Calculated properties

## CNZr₃ in R32
MACE-MPA-0 (machine-learned potential) results
bulk modulus: 186 GPa

## CHfNZr in P3m1
LDA results
near-Fermi-level density of states (DOS, window half-width ≈ 0.4 eV): 0.323 states/eV per atom

## 1T-cobalt ditelluride
PBE results
near-Fermi-level density of states (DOS, window half-width ≈ 0.4 eV): 0.530 states/eV per atom

## WS2, sheet, two layers, turned 180°, S over W
HSE06 results
calculated bandgap: 2.0 eV

## ordered Cd₀.₅Hg₀.₅Se in P3m1, 1/1 superlattice
PET-OMAD-S+D3(BJ) (machine-learned potential) results
atomic volume: 28 Å^3/atom

## ordered Cd₀.₅Mg₀.₂₅Zn₀.₂₅Se₀.₂₅Te₀.₇₅ in Pmm2, 2/2 superlattice
PBE results
enthalpy of formation: -0.6 eV/atom

## AgInNi₂ in P4/mmm
MACE-MPA-0 (machine-learned potential) results
enthalpy of formation: 0.0 eV/atom

## ordered CdSi₀.₅Ge₀.₅N₂ in P3m1, 1/1 superlattice
PBEsol results
density: 6.229 g/cc
average nearest-neighbor distance: 1.877 Å
a-axis lattice constant: 3.193 Å
lattice parameter c: 11.52 Å
mean nearest-neighbour distance of Ge: 1.749 Å
mean nearest-neighbour distance of Si: 1.636 Å

## ordered RbAu₃PI₀.₅Br₀.₅ in P3m1, 1/1 superlattice
SevenNet-l3i5 (machine-learned potential) results
atomic volume: 33 Å^3/atom

## Mo₂N₂RuTi in Imm2
PBEsol results
enthalpy of formation: -0.6 eV/atom

## BiGe₂SbSe₅, two-dimensional (2D) nanosheet, bilayer, 0° twist, Se atop Sb
HSE06 results
remark: doubtful
valence band maximum below the vacuum level: 5.4 eV

## CoPt2Ni2 in R3m
PET-OMat-S (machine-learned potential) results
Voigt–Reuss–Hill shear modulus: 94.80 GPa
Young's modulus (Voigt–Reuss–Hill average): 247.5 GPa
second-order elastic constant C11: 371.6 GPa
second-order elastic constant C12: 153.5 GPa
second-order elastic constant C13: 125.4 GPa
second-order elastic constant C33: 358.3 GPa

## cubic barium titanium oxide in Pm-3m
r2SCAN results
electron effective mass m*: 0.64 m0
expt.: BaTiO3 (P4mm): electron mass = 6.5 m_e

## ordered Mo₀.₅W₀.₅SSe₀.₇₅Te₀.₂₅ in Pm, 1/1 superlattice
rSCAN results
remark: doubtful
electron effective mass m*: 0.50 m0

## platinum diselenide, two-dimensional (2D) nanosheet, bilayer, 0° twist, Se atop Pt
PBE+D3(BJ) results
a-axis lattice constant: 3.705 Å
average nearest-neighbor distance: 2.516 Å
vertical height h between the lowest and highest atoms: 8.235 Å
distance between the centres of the two layers: 5.579 Å

## Pt2Ni2GeSi3 in Pm
r2SCAN results
remark: doubtful: it includes the strain energy of another functional's geometry
enthalpy of formation: -0.5 eV/atom

## MoSTe, two-dimensional (2D) nanosheet, bilayer, 0° twist, Te atop Mo
r²SCAN+rVV10 results
remark: doubtful
work function φ: 6.0 eV

## C₂NbSb, two-dimensional (2D) nanosheet
PBE+D3(BJ) results
remark: doubtful
valence band maximum below the vacuum level: 5.8 eV

## GeS₂Se₂Zn₂ in P-42m, 2/2 superlattice
LDA results
remark: doubtful
electron effective mass m*: 0.30 m0

## AlGaN2 in P3m1, 1 + 1 superlattice
HSE06@PBE results
calculated bandgap: 4.0 eV

## ZrSnHf2O8 in Cmmm, 1 + 1 superlattice
SevenNet-l3i5 (machine-learned potential) results
enthalpy of formation: -3.0 eV/atom

## CuPdSn₂ in Pmma
PET-MAD-S 1.6 (machine-learned potential) results
Voigt–Reuss–Hill shear modulus: 21.39 GPa
Young's modulus (Voigt–Reuss–Hill average): 59.46 GPa
frequency of the highest optical mode at Γ in the computed cell: 247.8 cm-1

## indium monosulfide, two-dimensional (2D) nanosheet, bilayer, 0° twist, S atop In
PBE+D3(BJ) results
CBM depth below vacuum: 4.7 eV

## ordered Cd₀.₅Zn₀.₅S₀.₅Se₀.₅ in R3m
r²SCAN+D4 results
enthalpy of formation: -0.8 eV/atom

## CoNiTe₄ in P-3m1, 1/1 superlattice
AM05 results
calculated bandgap: 0.0 eV

## AuBi₄PdSn₄ in C2, 1/1 superlattice
PBE results
near-Fermi-level density of states (DOS, window half-width ≈ 0.4 eV): 0.484 states/eV per atom

## HfSTe, two-dimensional (2D) nanosheet, two monolayers stacked with a 180° twist, sulfur above tellurium
LDA results
near-Fermi-level density of states (DOS, window half-width ≈ 0.2 eV): 0.236 states/eV per atom

## Al4P2AsSb in Cm
PET-OMAD-S (machine-learned potential) results
enthalpy of formation: -0.4 eV/atom

## FeB-type hafnium monosilicide
PBEsol results
near-Fermi-level density of states (DOS, window half-width ≈ 0.4 eV): 0.275 states/eV per atom

## ordered Mg₀.₂₅Cd₀.₂₅Zn₀.₅S₀.₇₅Te₀.₂₅ in Pmm2, 1/1 superlattice
PBE+D3(BJ) results
harmonic average of the effective mass of holes over crystal directions: 0.524 m0

## GaPO4 in I-4
HSE06@PBE results
calculated bandgap: 6.8 eV
expt.: GaPO4 (P3121): band gap = 7.1 eV

## BiCuPdSn in P3m1
r2SCAN results
enthalpy of formation: -0.2 eV/atom